When L12-ordered AuFe₃ is calculated with DFT-PBE, the B_0 is 139 GPa.
When ZrCl (space group R3̄m, No. 166) is calculated with r2SCAN+rVV10 (remark: doubtful), the density of states within about 0.2 eV of the Fermi energy is 0.202 states/eV per atom.
We ran DFT-PBE on GaNi₃Zr₂ (space group P6₃/mmc, No. 194) and found that its net magnetic moment μ is 0.00 Bohr magnetons per atom.
When ZrO2 (space group Pbcn) is calculated with PBE0@PBE, the calculated direct gap E_g,dir is 6.554 eV. In the lab, ZrO2 (monoclinic, P21/c) shows a smallest direct gap of 5.3 eV (electron energy loss spectroscopy).